DFT results

Bi2OSe2 in #12 by HSE06 -> computed bandgap energy 1.41 eV
Rb2Te3 (rubidium telluride) in #62 by r2SCAN+rVV10 with the gap of HSE06, with independent particles -> 193 nm k value of the film 1.53, n_film(193 nm) 1.79
PbTi2O6 in C2/m by r2SCAN, without spin-orbit coupling, averaged at 300 K, over all directions -> avg. mh* 1.83 m0
KTbO2 (potassium terbium oxide) in #194 by r2SCAN+rVV10 -> maximum M2 (longitudinal acoustic mode) 0.94 10⁻¹⁵ s³/kg, max. Brillouin FOM (n⁷p²/ρv) 45.1 10⁻⁹ m² s/kg, dn_avg/dP 2.46 10⁻³ per GPa, largest stress-optical coefficient 2.73 per TPa
NiTeO3 in #148 by r2SCAN+U -> highest magnetic moment on any atom 1.70 μB, magnetization 0.00 T, energy by which FM order is favored over the best competing order -9 meV per magnetic atom; vs measured: NiTeO3 (Pnma): ordered moment 1.88 μB (for Ni, along b, 2.5 K, neutron powder diffraction)
Cs2SnTe4 (cesium tin telluride) in #62 by HSE06+D3 -> ω_max(Γ) in HSE06 without LO-TO splitting 204 cm^-1, HSE06-calculated scattering efficiency S of the strongest Raman band above 50 cm⁻¹ 38951.0 10⁻⁹ per cm and steradian, HSE06 area fraction of the strongest peak in the Raman spectrum 25 %, HSE06 differential Raman cross section per unit volume summed over all non-LO lines above 50 cm⁻¹ 158297 10⁻⁹ per cm and steradian
Zn2CoV2O8 (zinc cobalt vanadium oxide) in #64 by r2SCAN+U (remark: without LO-TO splitting) -> top zone-centre optical mode 890 cm^-1
AlGaAsP in #160 by HSE06 -> computed minimum direct band gap 2.18 eV
Al2AsP in #115 by LDA -> TDDFT reflectance at 58.4 nm 3.8 %, TDDFT reflectance at 30.4 nm 0.12 %, 1/α at 58.4 nm (TDDFT) 67.1 nm, 1/α at 30.4 nm (TDDFT) 214.6 nm
SrCrO4B in #62 by r2SCAN+U with the gap of HSE06, with independent particles -> 193 nm k value of the film 0.27, n_film(193 nm) 2.35
Ca3Ga4O9 in Cmm2 by r²SCAN -> mean free path above which phonons carry half of the heat at 600 K (Boltzmann transport, r²SCAN) 7.5 nm, four-phonon scattering fraction for heat-carrying modes at 600 K from the Boltzmann transport equation with r2SCAN 24.0 %
L12 Ir3Ti(111) surface in #221 by r²SCAN -> specific surface energy 2.72 J m-2
Ni6SbTe2 in I-4m2 by r2SCAN+rVV10 -> enthalpy of formation -0.07 eV per atom
KZr5S8 (potassium zirconium sulfide) in #12, start: r²SCAN by G0W0 from r2SCAN -> quasiparticle renormalization factor Z at EF from G₀W₀ on top of r²SCAN 0.66, band narrowing at EF from r2SCAN to G0W0 0.00 %, occupied bandwidth from G₀W₀ on top of r²SCAN 1.21 eV
La2O2(CO3) in Ama2 by r2SCAN+rVV10 -> computed bandgap energy 4.32 eV
LaHfN2 (lanthanum hafnium nitride) in #166, start: PBEsol by G0W0 from PBEsol -> PBEsol+G0W0 quasiparticle lifetime of electrons 2 eV above the Fermi level 7.4 fs, PBEsol+G₀W₀ inelastic mean free path (IMFP) of 2 eV electrons 3.4 nm, G0W0/PBEsol hot-hole lifetime at 2 eV 19.4 fs, hot-hole inelastic scattering length at 2 eV by G0W0 starting from PBEsol 6.3 nm, PBEsol+G₀W₀ inelastic mean free path (IMFP) of 5 eV electrons 1.0 nm
Ni-Mn-Ga compound Ni2MnGa in #225 by r²SCAN -> highest magnetic moment on any atom 3.65 μB, magnetization 1.15 T, absolute spin polarisation at the Fermi level 57 %, energy by which FM order is favored over the best competing order 40 meV per magnetic atom; vs measured: ordered moment 3.05 μB (for Mn, 220 K, powder neutron diffraction), saturation magnetisation 0.603 T (Heusler, 290 K)
Sm-Mg-Tl compound SmMgTl in #189 by r²SCAN -> enthalpy of formation -0.47 eV per atom
Ga2Al4O9 in C2/m by r²SCAN -> enthalpy of formation -2.89 eV per atom
Mg-Pd-Ag compound Mg2PdAg in #123 by r2SCAN, from the Fermi surface -> mean plasma frequency 8.01 eV
Nb3Mo3SnSi (niobium molybdenum tin silicide) in #146 by the bands' velocities (r2SCAN, with PBEsol's spin-orbit correction) -> ωp (r2SCAN + SOC correction, if any) 2.98 eV
BiMn2O6 (bismuth manganese oxide) in #162 by r2SCAN+U -> ρ_calc 6.87 g/cm³, energy relative to competing phases -12 meV atom⁻¹
Ag2ZnMnO4 in P2/m by r2SCAN+U -> highest magnetic moment on any atom 2.71 μB, magnetization 0.00 T, energy by which FM order is favored over the best competing order -3 meV per magnetic atom
NbNi2Te3 (niobium nickel telluride) in #11 by r2SCAN+rVV10 -> magnetic moment 0.00 μ_B/atom
Zr2Te3 (zirconium telluride) in #12 by r²SCAN -> mean interband contribution to Im ε between 800 and 2500 nm 17.2, mean absorption cross section per unit volume of a small sphere in water at wavelengths from 700 to 1350 nm 11.4 μm² per μm³, mean absorption cross section per unit volume of a small sphere in water at wavelengths from 400 to 700 nm 15.4 μm² per μm³
V8Sn in R-3 by PBEsol -> enthalpy of formation -0.03 eV per atom
Mn-Rh compound Mn2Rh in #63 by r2SCAN+DMFT at 600 K with a fixed double counting -> DMFT-calculated visible light transmission (VLT) through a 10 nm metal layer 15 %, paramagnetic gap from the DMFT optics calculation 0.0 eV, optical spectral weight ratio SW_DMFT/SW_band (0.5 eV cutoff) 41 %, α(5000 nm) from DMFT 28.2 per μm, R(5000 nm) from DMFT 84 %, DMFT solar absorptance of a flat surface 31.1 %
Fe6RhSi (iron rhodium silicide) in #123 by r²SCAN -> V/N 12.1 Å³/atom
orthorhombic ZnSnN2 in Pna21, temperature: 300, mass of: Sn, mass: 28.1 by Boltzmann equation in r2SCAN, with Sn's mass set to 28.1 -> share of κ_lat due to interband phonon tunnelling at room temperature (r2SCAN, Boltzmann equation, mass substitution on one element) 0.52 %, relative weight of four-phonon processes in the scattering of heat-conducting phonons at room temperature after changing the mass of one atomic species (r2SCAN Boltzmann transport) 4.6 %, mean free path Λ50 at which the normalized cumulative κ_lat reaches 0.5 (r²SCAN BTE, one element's mass modified, T = 300 K) 416.3 nm, κL along a at room temperature (BTE, r2SCAN, one element's mass modified) 33.73 W m-1 K-1, κl,b (300 K, BTE, r2SCAN, mass substitution on one element) 34.27 W m-1 K-1, κL along c at room temperature (r2SCAN BTE, mass of one atomic species changed) 37.03 W m-1 K-1
Bi3InS6 (bismuth indium sulfide) in #160 by HSE06+D3 -> V/N 23.8 Å³/atom
TaGe (tantalum germanide) in #198, (100)-oriented surface by r²SCAN -> specific surface energy 2.01 J m-2
GdMnO3 (gadolinium manganese oxide) in #62 by r2SCAN+U -> shear elastic modulus 75 GPa, elastic modulus (E) 196 GPa